DFT results

NaCdI3 in R-3, no. 148 was studied in DD-PBE0, where its theoretical band gap equals 3.88 eV. Within HSE06, Cd6ZnS2Se5 in R3m, no. 160 ((0001)-plane biaxial strain: -2.4%) is found to have a theoretical band gap of 1.54 eV. Experiment gives unstrained GeSe2 (amorphous) an optical gap of 2.18 eV (298 K, Tauc gap). Within HSE06, germanium diselenide in I-42d, no. 122 ((001)-plane biaxial strain: +1.6%) is found to have a theoretical band gap of 2.69 eV. ordered MoS0.5Se1.5 in P3m1, no. 156 ((0001)-plane biaxial strain: -1.5%) was studied in GW (G0W0 from PBE), where its theoretical band gap equals 1.26 eV. CuIn2SbSe2 in I-4m2, no. 119 (lattice fixed to that of CuIn2AsSe2) was studied in PBEsol0, where its theoretical band gap equals 1.03 eV. Cd4ZnSTeSe3 in C2, no. 5 (uniaxial [010] strain of +1.6%) was studied in HSE06, where its theoretical band gap equals 1.47 eV. Sr2CaMgCl8 in Cmmm, no. 65 ((100)-plane biaxial strain: +1%) was studied in PBEsol+D3(BJ), where its theoretical band gap equals 4.71 eV. Within HSE06, La2GeI2 in R-3m, no. 166 is found to have a theoretical band gap of 0.71 eV. Within r²SCAN+D3(BJ), C2H10N2Se5 in P2_12_12, no. 18 is found to have a theoretical band gap of 0.79 eV. cubic ZrCuF6 in Fm-3m, no. 225 was studied in LAK, where its theoretical band gap equals 0.00 eV. Within PBEsol+DMFT, Cu2CrSiSe4 in I-42m, no. 121 is found to have a theoretical band gap of 0.00 eV. InSeO3H in P-1, no. 2 was studied in B1WC, where its theoretical band gap equals 3.52 eV. Within LDA, Cu2CdSiSSe3 in Cm, no. 8 is found to have a theoretical band gap of 0.40 eV. Within r²SCAN, CeYAu4In2 in P4/mmm, no. 123 is found to have a theoretical band gap of 0.00 eV. Ru2NiAl3 in P4/mmm, no. 123 (uniaxial [001] strain of +1.6%, laterally clamped) was studied in r²SCAN, where its theoretical band gap equals 0.00 eV. Within LDA, Pb6GeSi5 in P3m1, no. 156 (lattice fixed to that of Sn6GeSi5) is found to have a theoretical band gap of 0.00 eV. Ba3SrFe2Se9 in P3m1, no. 156 (at p = 3 GPa) was studied in HSE06 (remark: not the ground state), where its theoretical band gap equals 0.00 eV. In3GaPAs3 in P3m1, no. 156 was studied in r²SCAN, where its theoretical band gap equals 0.20 eV. Within MS-B86bl, TiW4 in I4/m, no. 87 is found to have a theoretical band gap of 0.00 eV. Ga3BN3P in Cm, no. 8 (at p = 9 GPa) was studied in HSE06 (remark: doubtful), where its theoretical band gap equals 0.54 eV. Within vdW-DF-cx, C10H16N2O2 in P-1 (at 1 GPa) is found to have a theoretical band gap of 2.79 eV. In experiments on SnS2 (4-layer polytype, P63mc) at ambient pressure, the band gap is 2.22 eV (optical absorption). Within HSE06+D3(BJ), 4H-tin disulfide (at p = 2 GPa) is found to have a theoretical band gap of 1.93 eV. Na2MgSnS4 in I-42m, no. 121 was studied in GGA-PBEsol, where its theoretical band gap equals 2.15 eV. benzonitrile in Pc, no. 7 was studied in LDA, where its theoretical band gap equals 3.32 eV. Mg2HgZnS4 in I-42m, no. 121 (applied [100]–[001] shear of +0.75%) was studied in r²SCANh, where its theoretical band gap equals 2.79 eV. Within OFR2, Ag2MnGeS4 in I-4, no. 82 (parallel spins) is found to have a theoretical band gap of 0.66 eV. Within GGA-PBEsol, Nb2VCr2N5 in R3m, no. 160 is found to have a theoretical band gap of 0.00 eV. Within r²SCAN, Na2InBiCl6 in R3, no. 146 (lattice fixed to that of Na2InBiBr6) is found to have a theoretical band gap of 3.36 eV. Within GGA-PBEsol, FrLiHgS2 in I-4m2, no. 119 (lattice fixed to that of FrLiHgSe2) is found to have a theoretical band gap of 0.93 eV. K4AuI2Cl in Cmmm was studied in DD-PBE0, where its theoretical band gap equals 4.62 eV. Within BEEF-vdW, Y2Ni2O7 in Fd-3m is found to have a theoretical band gap of 0.42 eV. Within HSE06, Cu2CdGeSe2Te2 in Fmm2, no. 42 (uniaxial [100] strain of -2.4%, laterally clamped) is found to have a theoretical band gap of 0.64 eV.